Calculated properties

Crystal, Space group, Case, Theory, Remark, Result, expt.
β-trisilicon tetranitride, -, -, PBE+D4, -, computed lowest direct bandgap 4.520 eV, Si3N4 (Fd-3m): band gap 5.05 eV
ScIn2AlO6, Cm, -0.5% uniaxial strain along [100], MACE-MPA-0 (machine-learned potential), -, cell volume per atom 13.0 Å^3/atom, -
diamond cubic elemental silicon, -, -, PET-MAD-S 1.6 (machine-learned potential), -, VRH shear modulus G 56.01 GPa; E_VRH 138.2 GPa; second-order elastic constant C11 141.3 GPa; second-order elastic constant C12 59.34 GPa; second-order elastic constant C44 69.02 GPa; polycrystalline Poisson's ratio ν (Hill average) 0.234, "shear modulus 66.2 GPa, Young's modulus 165 GPa (single crystal, whisker), C11 166 GPa (diamond, ultrasonic wave propagation), C12 63.93 GPa (diamond, 298 K, p-type, 410 ohm cm, ultrasound), C44 80 GPa (single crystal, 300 K), Poisson's ratio 0.28 (298 K)"
KBiHf2O6, Amm2, -, PBEsol, -, computed lowest direct bandgap 3.765 eV, -
Al7InN4P4, Cm, -, PBE, -, distance from phosphorus to the closest atom in its first coordination shell 2.322 angstrom; longest center-to-vertex distance in the P coordination polyhedron 2.432 angstrom, -
HgS (mercuric sulfide), P3121, -, PBE+D3(BJ), doubtful, average DOS within approximately ±0.4 eV of the Fermi level 0.274 states/eV per atom, -
AlTa2IrCo8, Cm, -, PBE, -, cell volume per atom 12.3 Å^3/atom, -
C4GeSi4Sn, R3m, -, SevenNet-0 (machine-learned potential), -, cell volume per atom 13.4 Å^3/atom, -
AgLaO6V2, P4/mmm, -, MACE-MPA-0 (machine-learned potential), -, VRH shear modulus G 59.81 GPa; E_VRH 161.8 GPa; second-order elastic constant C11 254.5 GPa; second-order elastic constant C12 135.9 GPa; second-order elastic constant C13 155.5 GPa; second-order elastic constant C33 248.1 GPa, -
AlBa2OsS6, Fm-3m, -, r2SCAN, -, compression modulus 83 GPa, -
C4GeSi5, P3m1, -, PBEsol, -, ΔHf -0.02 eV atom⁻¹, -
IrTe2 (iridium ditelluride), C2/m, +2% (001) biaxial strain, PBEsol, -, average DOS within approximately ±0.2 eV of the Fermi level 0.194 states/eV per atom; ΔE vs. the undeformed cell 11.40 meV per atom; mean in-plane normal stress in the tension-positive convention 3.850 GPa, -
Co11Ru, Pmm2, -3% (001) biaxial strain, MACE-MPA-0 (machine-learned potential), -, cell volume per atom 10.8 Å^3/atom, -
AlInN2, Cm, -, LDA, -, harmonic mean of the directional hole effective masses 0.402 m0, -
HfO6Pb2Zr, P4/mmm, -, SevenNet-0 (machine-learned potential), -, cell volume per atom 14.6 Å^3/atom, -
WSe2 (tungsten(IV) selenide), -, "2D sheet, lattice parameters set to WS2 values", PBE, -, computed lowest direct bandgap 2.126 eV, -
HfN4Ti2Zr, Pmmm, +1.6% (010) biaxial strain, PBE, -, average DOS within approximately ±0.2 eV of the Fermi level 0.431 states/eV per atom; mean in-plane normal stress in the tension-positive convention 8.484 GPa, -
CsInO2, P63/mmc, at 4 GPa, PBE, -, computed lowest direct bandgap 2.029 eV, -
MgS (magnesium sulphide), P63mc, -, PBEsol, -, cell volume per atom 22.5 Å^3/atom, MgS (Fm-3m): volume 17.61 Å³/atom (diffraction)
AlNaSi, P4/nmm, -1% (110) biaxial strain, PET-OMat-S (machine-learned potential), -, cell volume per atom 20.7 Å^3/atom, unstrained AlNaSi (P4/nmm): volume 21.03 Å³/atom (diffraction)
shcherbinaite (vanadia), -, -2.4% (001) biaxial strain, PBEsol, -, harmonic mean of the directional hole effective masses 3.829 m0; ΔE vs. the undeformed cell 10.83 meV per atom; mean in-plane normal stress in the tension-positive convention -5.813 GPa, -
Cu2AuSn, F-43m, -, PET-MAD-S 1.6 (machine-learned potential), -, cell volume per atom 15.9 Å^3/atom, -
NdOCl (neodymium oxide chloride), P4/nmm, under uniaxial strain of +1% in the [100] direction, PBEsol, -, cell volume per atom 17.6 Å^3/atom, unstrained NdOCl (P4/nmm): volume 18.25 Å³/atom (diffraction)
Cu2IN, I-4m2, under 4 GPa pressure, PET-OMAD-S (machine-learned potential), -, cell volume per atom 18.5 Å^3/atom, -
Ag3In3Li2, Cm, -1.5% (001) biaxial strain, PBE, "doubtful: the k-mesh, or the interpolation on it, may be too coarse", average DOS within approximately ±0.2 eV of the Fermi level 0.282 states/eV per atom, -
Ga4InN5, Immm, -, PET-OMat-S (machine-learned potential), -, compression modulus 185 GPa, -
NbSi2V, R-3m, -, r2SCAN, -, cell volume per atom 15.6 Å^3/atom, -
C5Mo2Ta3, Immm, +1% (100) biaxial strain, PBE, -, unit cell dimension a 3.104 angstrom; b lattice parameter 4.481 angstrom; cell parameter along the c axis 15.89 angstrom; density 11.94 g/cm^3; mean nearest-neighbor separation 2.216 angstrom; distance from tantalum to the closest atom in its first coordination shell 2.211 angstrom, -
AlGaMnS4, -, "2D sheet, uniaxially strained in-plane by +3%, normal to a shortest lattice vector", PBE, -, "average DOS within approximately ±0.2 eV of the Fermi level 0.242 states/eV per atom; spin polarisation near the Fermi level 21.64 %; highest spin moment of any atom 3.901 μB; ΔE vs. the undeformed cell 3.291 meV per atom; σ2D (uniaxial, tensile positive) 2.300 N/m", -
Al2LaO6Y, I-42m, under uniaxial strain of -0.8% in the [100] direction, PBE, -, cell parameter along the c axis 7.621 angstrom; density 5.864 g/cm^3; mean nearest-neighbor separation 2.010 angstrom; distance from yttrium to the closest atom in its first coordination shell 2.349 angstrom; longest center-to-vertex distance in the Y coordination polyhedron 2.349 angstrom; average transverse strain 0.180 %, -
MgS8Zn7, P3m1, -, PBE, -, unit cell dimension a 7.742 angstrom; cell parameter along the c axis 6.335 angstrom; density 3.729 g/cm^3; mean nearest-neighbor separation 2.363 angstrom; distance from sulfur to the closest atom in its first coordination shell 2.349 angstrom; longest center-to-vertex distance in the S coordination polyhedron 2.453 angstrom, -
NiGe (nickel monogermanide), P63/mmc, -, PBE, -, cell volume per atom 14.4 Å^3/atom, NiGe (Pnma): volume 13.40 Å³/atom (diffraction)